DFT results

RbTlHfSe3 in P21/m was studied in r2SCAN+rVV10, where its volume equals 29.1 Å³ per atom.

Within r2SCAN, Mg2PbGeN4 in Pmn2_1 is found to have a volume of 13.3 Å³ per atom.

In the lab, TiSm3Sb5 (P63/mcm) shows a volume of 25.49 Å³/atom (295 K, diffraction). Within r2SCAN, TiSm3Sb5 in P6_3/mcm is found to have a volume of 26.2 Å³ per atom.

Within r2SCAN, TcAl2Cl6 in Fm-3m is found to have a volume of 25.5 Å³ per atom.